At the DFT (r2SCAN) level, WNb (Cmmm) (pressurized to 10 GPa) shows a longest Nb–neighbour distance in the first coordination sphere of 2.760 Å and a relative volume variation of -3.735 %.
According to vdW-DF-C09, Au2PdTi (Pmmn) (remark: doubtful: it includes the strain energy of another functional's geometry) has a formation energy per atom of -0.48 eV per atom.
According to DFT (r2SCAN), Ag2TiZrSi4 (P4mm) has a density of states within about 0.2 eV of the Fermi energy of 0.384 states/eV per atom.
At the hybrid DFT (HSE06) level, Ag2PtHf (I4/mmm) shows a density of states within about 0.2 eV of the Fermi energy of 0.294 states/eV per atom and a mean carrier speed at the Fermi energy of 6.206 10⁵ m/s.
According to DFT-PBEsol, Y3Zn2Si (P4/mmm) has a cell volume per atom of 21.5 Å³/atom.
According to DFT (LDA), HfAg2Br6 (P-31m) has an elastic stiffness constant C11 of 44.81 GPa, an elastic stiffness constant C12 of 31.87 GPa, an elastic stiffness constant C13 of 19.75 GPa, an elastic stiffness constant C33 of 48.41 GPa, an elastic stiffness constant C44 of -3.03 GPa and a highest Γ-point phonon frequency of the simulation cell of 196.3 cm-1.
According to Buckingham (force field), rutile (TiO2) (+5.4% [110]/[001] shear strain) has a total energy per atom referenced to zero strain of 11.33 meV atom⁻¹ and a tangential stress of 6.641 GPa.
According to rev-vdW-DF2, 1T-PdSe2 has a cell volume per atom of 19.9 Å³/atom. Experimentally, PdSe2 (Pbca) has a volume of 21.20 Å³/atom (diffraction).
According to BEEF-vdW, PtRhWV (Pmmm) has a density of states within about 0.2 eV of the Fermi energy of 0.601 states/eV per atom and a mean carrier speed at the Fermi energy of 5.383 10⁵ m/s.
At the HISS level, ScLuTe2BrCl (Pmm2) ((001) biaxial strain, ε = -3%) shows a theoretical lowest direct bandgap of 1.592 eV.
At the hybrid DFT (HSE06) level, K4PdPtS4 (Cm) shows a formation energy per atom of -1.06 eV per atom.
According to HISS, In2SnPb (F222) has a cell volume per atom of 27.8 Å³/atom.